DFT-r2SCAN run on Th2Hf3 (Cmcm) finished: modulus of rigidity = 34 GPa, elastic modulus = 88 GPa
r2SCAN+rVV10 run on Bi3SbS6 (R-3m) finished: incompressibility = 36 GPa
DFT-r2SCAN run on Cu6PtO8 (P-1) finished: maximum local moment m_max = 0.60 Bohr magnetons, spontaneous magnetization = 0.00 T, energy of the lowest non-ferromagnetic order relative to the ferromagnetic state = -87 meV per magnetic atom
DFT-r2SCAN run on Ti3VO6 (Cc) finished: maximum local moment m_max = 1.93 Bohr magnetons, spontaneous magnetization = 0.00 T, energy of the lowest non-ferromagnetic order relative to the ferromagnetic state = -3 meV per magnetic atom
DFT-r2SCAN run on Na6Ba3Zr26N39 (P3) finished: cell volume per atom = 15 A^3/atom
r2SCAN+rVV10 run on TcB3O8 (P2_1) finished: E_form = -2.1 eV per atom
DFT-r2SCAN run on Na11CuC12O12N12 (C2) finished: E_form = -1.1 eV per atom
r2SCAN+rVV10, against HSE06's band edges run on MgAlSbTe (Pmn2_1), Zn_{Al} defect finished: Zn acceptor level above the valence band maximum = 0.39 eV, depth of the deepest CTL from the closest band edge = 0.39 eV
DFT-r2SCAN run on ScHf2N3 (P6_3/mmc) finished: E_form = -1.9 eV per atom
DFT-HSE06 run on ordered In0.5Al0.5S (C2/c) finished: calculated direct band gap = 2.21 eV
r2SCAN+rVV10 run on K3LiMgAlSbAs2 (Ibam) finished: cell volume per atom = 27 A^3/atom
DFT-r2SCAN run on Zn9Mn9N17 (P3m1) finished: incompressibility = 197 GPa
DFT-r2SCAN run on TlF3 (Pnma) finished: cell volume per atom = 13 A^3/atom [expt.: volume = 12.25 Å³/atom (diffraction)]
learned potential, on a structure that it relaxed and DFT didn't run on LiTi9Ta4NS25 (P3), (0001) surface, slab: large finished: MLIP adsorption energy of H (MLIP-relaxed structure, no DFT relaxation) = -0.28 eV, E_ads of OH (MLIP energy and geometry, no DFT relaxation) = 0.78 eV, machine-learning force field (MLFF) ΔE_ads(H) − ΔE_ads(OH) after MLFF relaxation with no DFT refinement = -1.07 eV
DFT-r2SCAN run on FeGaAlSe4 (I-4), neutral Vac_{Ga} defect finished: vacancy-induced change in total magnetic moment = 0.03 Bohr magnetons
DFT-HSE06 run on CaPo (Fm-3m) finished: cell volume per atom = 35 A^3/atom
DFT-r2SCAN run on ordered Hf0.5Zr0.5O2 (Pmma) finished: modulus of rigidity = 43 GPa, elastic modulus = 121 GPa
r2SCAN+rVV10 run on RbNaAgSbSe4 (I-4), (301) surface (remark: perhaps lowered by a distortion) finished: γ_surf = 0.3 J/m2
r2SCAN+U run on MoO3 (P31c), (10-10) surface finished: γ_surf = 0.3 J/m2
DFT-HSE06 run on Zn2GaSbN4 (P-3m1) finished: calculated direct band gap = 1.20 eV
r2SCAN+rVV10 run on K4NiPtC4 (P-3m1) finished: modulus of rigidity = 19 GPa, elastic modulus = 50 GPa
DFT-r2SCAN run on BaMg2Sb2 (P-3m1) finished: calculated bandgap energy = 1.2 eV
r2SCAN+U run on Tl2WO4 (P-1) finished: incompressibility = 29 GPa
DFT-r2SCAN run on Ti8MoC6Sb2 (Cm) finished: ρ_calc = 5.73 g/cm^3, E_hull (compound itself excluded from the hull) = 28 meV per atom, N(EF) = 0.51 per eV per atom